* VMoSi2 in Pmm2: DFT (PBEsol) theoretical density 6.178 g/cm^3, ⟨dNN⟩ 2.510 Å, length of lattice vector a 3.018 Å, b-axis length 3.775 Å, unit-cell edge length c 4.791 Å, average distance from the V site to its 12 nearest neighbors 2.698 Å
* Nb2C in Pnnm: DFT (r2SCAN) theoretical density 7.819 g/cm^3, ⟨dNN⟩ 2.171 Å, length of lattice vector a 4.939 Å, b-axis length 5.528 Å, unit-cell edge length c 3.078 Å, closest interatomic contact involving niobium 2.171 Å [experiment: Nb2C (phase not stated): density 7.8 g/cm³]
* Ru2SrO6 in P-31m: DFT (r2SCAN) theoretical density 5.235 g/cm^3, ⟨dNN⟩ 1.996 Å, length of lattice vector a 5.257 Å, unit-cell edge length c 5.112 Å, average distance from the Sr site to its 6 nearest neighbors 2.537 Å [experiment: a = 5.204, c = 5.234 Å (295 K, X-ray powder diffraction)]
* ordered Zn0.75Hg0.25S in P-43m: hybrid DFT (HSE06) theoretical density 5.107 g/cm^3, ⟨dNN⟩ 2.384 Å, length of lattice vector a 5.547 Å, Zn–neighbour distance averaged over the 4 closest atoms 2.363 Å
* Li2TlGaS4 in I-4: DFT (r2SCAN) theoretical density 3.957 g/cm^3, ⟨dNN⟩ 2.354 Å, length of lattice vector a 5.656 Å, unit-cell edge length c 10.92 Å, average distance from the S site to its 4 nearest neighbors 2.425 Å
* In4P2BiSb in P3m1: DFT (r2SCAN) theoretical density 5.702 g/cm^3, ⟨dNN⟩ 2.648 Å, length of lattice vector a 4.422 Å, unit-cell edge length c 14.65 Å, average distance from the Bi site to its 4 nearest neighbors 2.860 Å
* PbMgSe2 in P-3m1: DFT (PBEsol) theoretical density 6.586 g/cm^3, ⟨dNN⟩ 2.841 Å, length of lattice vector a 4.037 Å, unit-cell edge length c 6.956 Å, average distance from the Pb site to its 6 nearest neighbors 3.063 Å
* Pt3S5O in R3: r2SCAN+D3(BJ) theoretical density 8.063 g/cm^3, ⟨dNN⟩ 2.269 Å, length of lattice vector a 6.013 Å, unit-cell edge length c 15.03 Å, O–neighbour distance averaged over the 3 closest atoms 2.157 Å, S–neighbour distance averaged over the 3 closest atoms 2.363 Å
* ZrSeTe in P-3m1: r2SCAN+D3(BJ) theoretical density 5.883 g/cm^3, ⟨dNN⟩ 2.796 Å, length of lattice vector a 3.865 Å, unit-cell edge length c 13.00 Å, average distance from the Zr site to its 6 nearest neighbors 2.796 Å
* GaIn3Sb4Se4 in Cm: r2SCAN+D3(BJ) theoretical density 5.188 g/cm^3, ⟨dNN⟩ 2.622 Å, length of lattice vector a 13.36 Å, b-axis length 8.057 Å, unit-cell edge length c 8.503 Å, conventional-cell β 121.6 degrees
* In2SeCl4 in I4/mmm: hybrid DFT (HSE06) theoretical density 3.278 g/cm^3, ⟨dNN⟩ 2.705 Å, length of lattice vector a 7.311 Å, unit-cell edge length c 8.537 Å, avg. 1NN shell distance (Cl site) 2.445 Å
* Cr3V5 in R32: DFT (r2SCAN) theoretical density 6.718 g/cm^3, ⟨dNN⟩ 2.384 Å, length of lattice vector a 6.648 Å, unit-cell edge length c 7.957 Å, Cr–neighbour distance averaged over the 12 closest atoms 2.668 Å, V–neighbour distance averaged over the 12 closest atoms 2.650 Å